Simulation summary

* MnFe5 (P-3m1), -1.5% (0001) biaxial strain: PBEsol lattice parameter a 3.874 Å, lattice constant c 4.868 Å, mass density 8.769 g/cm3, mean nearest-neighbor separation 2.379 Å, smallest first-neighbour distance of manganese 2.378 Å, maximum first-shell Mn–neighbour separation r_max 2.434 Å
* tetragonal PbTiO3, -2.25% [001] uniaxial strain: SevenNet-0 (machine-learned potential) atomic volume 14.0 Å³/atom; vs measured: unstrained PbTiO3 (P4mm): volume 12.68 Å³/atom (298 K, diffraction)
* Sr2FeWO6 (Fm-3m): PBEsol atomic volume 12.3 Å³/atom; vs measured: Sr2FeWO6 (P21/c): volume 12.57 Å³/atom (diffraction)
* Mg2SiGeO6 (R3), +1.5% biaxial strain in the (0001) plane, other dimensions held: rigid-ion Morse (force field) energy difference ΔE with respect to the unstrained lattice 6.975 meV per atom, ⟨σ∥⟩ (tension positive) 7.494 GPa